First-principles data

[GGA-PBE] TaNbCN (Cm), at 1.5 GPa: longest distance from Nb to its first shell of neighbours = 2.267 Å, change in volume = -0.495 %
[GGA-PBEsol] Mn2IrCu (C2/m): largest spin moment on one atom = 2.610 μB
[GGA-PBE] Mg4ZrSiO8 (C2/m) (remark: doubtful): hole mass (harmonic mean over directions) = 3.300 m_e
[GGA-PBEsol] CoNiSi4 (R-3m), ε_biax = -1.6% in the (0001) plane: strain normal to the (0001) plane = 1.139 %
[GGA-PBEsol] Mg2ZnO3 (P-3m1): energy of formation = -2.3 eV/atom
[PBE0@PBE] CsSrCl3 (Cm), +1.5% strain applied along the [100] axis: computed smallest direct gap = 7.325 eV
[GGA-PBE] ordered Na2AuSb0.5As0.5 (Amm2), ε_biax = +0.75% in the (100) plane (remark: doubtful): mean electron mass = 0.13 m_e
[r2SCAN meta-GGA] CdVAsO6 (P-1): computed band gap = 1.7 eV
[GGA-PBEsol] TaNbW2 (P2/m): shortest distance from Ta to its first shell of neighbours = 2.775 Å, longest distance from Ta to its first shell of neighbours = 2.779 Å
[PBE+D3(BJ)] ordered In0.5Ga0.5Se0.5Te0.5 (P-3m1), ε_biax = -1% in the (0001) plane: volume = 29 Å³/atom
[BLYP] Pt3Ni5Ge3Si5 (Pm), ε_biax = +0.5% in the (001) plane: density of states within about 0.4 eV of the Fermi level = 0.297 states/eV per atom
[HSE06 hybrid DFT] Y2Al3BN6 (P3m1): computed band gap = 2.2 eV
[PET-MAD-S 1.6+D3(BJ) (machine-learned potential)] sinoite (Si2N2O), -2% strain applied along the [100] axis: lowest optical phonon at the zone centre (negative if imaginary) = 182.1 cm⁻¹
[HSE06@PBE] ordered Hf0.5Zr0.5GeO4 (C2/m), +1% strain applied along the [010] axis: computed smallest direct gap = 3.093 eV
[revTPSS] 2H delafossite CuAlO2: computed smallest direct gap = 2.506 eV
[Stillinger-Weber (force field)] Cd2HgS2Se (P3m1): bulk modulus = 60 GPa
[GGA-PBEsol] ZrGeSi (C2/c), -3.6% strain applied along the [001] axis: lattice constant a = 5.124 Å, lattice constant b = 8.779 Å, lattice constant c = 5.008 Å, density = 6.412 g/cm³, mean distance to the nearest neighbour = 2.638 Å, shortest distance from Ge to its first shell of neighbours = 2.606 Å
[GGA-PBE] HfZrO4 (P-4m2), +1.6% biaxial strain in the (110) plane, other dimensions held: energy relative to the unstrained cell = 6.651 meV/atom, mean in-plane stress, positive in tension = 5.869 GPa
[DFT-LDA] PbBr2 (R-3m): lowest optical phonon at the zone centre (negative if imaginary) = 73.42 cm⁻¹
[GGA-PBE] Cr3Si-type Nb3Sb, uniaxial [110] strain of +2%, laterally clamped: mean distance to the nearest neighbour = 2.733 Å, shortest distance from Sb to its first shell of neighbours = 2.961 Å, longest distance from Sb to its first shell of neighbours = 2.998 Å
[rSCAN] rock-salt NbC (Fm-3m): density of states within about 0.2 eV of the Fermi level = 0.349 states/eV per atom, mean Fermi velocity = 8.467 10⁵ m/s
[DFT-LDA] FeB-type TiSi (Pnma), -3% uniaxial strain along [100]: lattice constant a = 6.215 Å, lattice constant b = 3.639 Å, lattice constant c = 4.957 Å, density = 4.500 g/cm³, mean distance to the nearest neighbour = 2.457 Å, shortest distance from Ti to its first shell of neighbours = 2.527 Å; vs lab value: TiSi (Pnma): a = 6.55, b = 3.64, c = 4.99 Å (published cell of synthetic TiSi, on the paper's own axes); unstrained TiSi (yeite, FeB type, Pnma): density = 4.24 g/cm³ (single crystal, calculated from EBSD cell and empirical formula)
[WC] ZrWTe4 (P2/m): density of states within about 0.2 eV of the Fermi level = 0.656 states/eV per atom
[rev-vdW-DF2] NaLaZr2O6 (Pmma), ε_biax = +1.2% in the (010) plane: computed band gap = 3.6 eV